Crystal & Symmetry & Case & measured & Method & Remark & Result \\
\hline
CdSnZnO₃ & P2₁/m, no. 11 & neutral zinc on the cadmium site, 24-atom cell, from the pure elements & - & HSE06+D3(BJ) & doubtful: it includes the strain energy of another functional's geometry & E_form 0.1 eV \\
ramsdellite-type titania & - & lutetium substituting for titanium, 1 in 8 & - & r2SCAN+D3(BJ)-ATM & - & ΔE_sub 1.9 eV \\
HgSnBi2 & R-3m & (11-20) surface, 6.6 Å film & - & rev-vdW-DF2 & doubtful & density of states N(E) averaged over approximately EF ± 0.2 eV 0.513 states/eV per atom \\
WPt₂ (001) surface & Cmcm, no. 63 & 4.5 Å film & - & GGA-PBEsol & - & work function 5.2 eV \\
SrCuP & P6̄m2, no. 187 & - & - & r2SCAN-L & - & calculated band gap 0.0 eV \\
Co₃NiPt₄ & P1, no. 1 & - & - & EAM (force field) & - & Voigt–Reuss–Hill shear modulus 60.50 GPa; E_Hill 166.8 GPa; highest Gamma-point phonon wavenumber of the calculated cell 254.6 1/cm; excess enthalpy over a mechanical mixture of C2/m NiPt and C2/m CoPt 0.734 meV/atom; Poisson's ratio from the Hill-averaged bulk and shear moduli 0.378; polycrystalline longitudinal sound velocity 4.332 km s⁻¹ \\
Ir3PtAl4 & P4/mmm & (110) surface, 10.3 Å film & - & MS-PBEl & - & calculated band gap 0.0 eV \\
In₄NPAs₂ & Pmm2, no. 25 & - & - & HSE & - & calculated energy of the lowest unoccupied state relative to the highest occupied state 0.000 eV \\
Ti4AlSb & C2/m & (110) surface, 10.2 Å film & - & HSE & - & density of states N(E) averaged over approximately EF ± 0.2 eV 0.737 states/eV per atom \\
Hf₂V₃Co & R3̄m, no. 166 & neutral vacancy on the cobalt sublattice, 24-atom cell & - & r²SCAN & - & mean outward relaxation of the nearest neighbours around the defect -0.133 Å; largest displacement of a host atom 0.149 Å \\
Ti6PtGe2 & P-62m & (10-10) surface, 18.6 Å film & - & r²SCAN & - & mean NN distance 2.616 Å; separation of the film's two opposite outermost atomic planes 17.15 Å; smallest interatomic separation 2.498 Å \\
Mg₄Ag₃ & R3̄, no. 148 & neutral magnesium on the silver site, 28-atom cell & - & r²SCAN & doubtful & density of states N(E) averaged over approximately EF ± 0.4 eV 0.304 states/eV per atom \\
NaPoSe₂ & I4₁/amd, no. 141 & neutral selenium on the sodium site, 32-atom cell & - & r²SCAN & doubtful & density of states N(E) averaged over approximately EF ± 0.4 eV 0.235 states/eV per atom \\
Nb₅V (010) surface & C2/m, no. 12 & 20.4 Å film & - & HSE & doubtful: it includes the strain energy of another functional's geometry & surface energy γ 2.1 J m-2 \\
NiCuIn₄ (101) surface & P4/mmm, no. 123 & 14.3 Å film & - & GGA-PBEsol & - & work function 4.1 eV \\
CsPbCl₂Br (101) surface & P4/mbm, no. 127 & 9.4 Å film & bulk CsPbCl2Br (alloy, Pnma): band gap 2.88 eV & HSE & - & calculated lowest direct band-gap energy E_dir 4.019 eV \\